Crystal; Space group; System; Theory; Result; expt.
(110)-oriented NiCo₂Mn surface; Pmm2, #25; d_slab = 4.1 Å; r2SCAN+rVV10; "electronic density of states near the Fermi level (within about 0.2 eV) 0.740 states/eV per atom; spin polarization P close to the Fermi level -60.54 %; maximum local spin moment 3.806 μ_B"; -
manganese bismuth; P6₃/mmc, #194; -; WC; atomic volume 22.5 Å³ per atom; volume 24.50 Å³/atom (diffraction)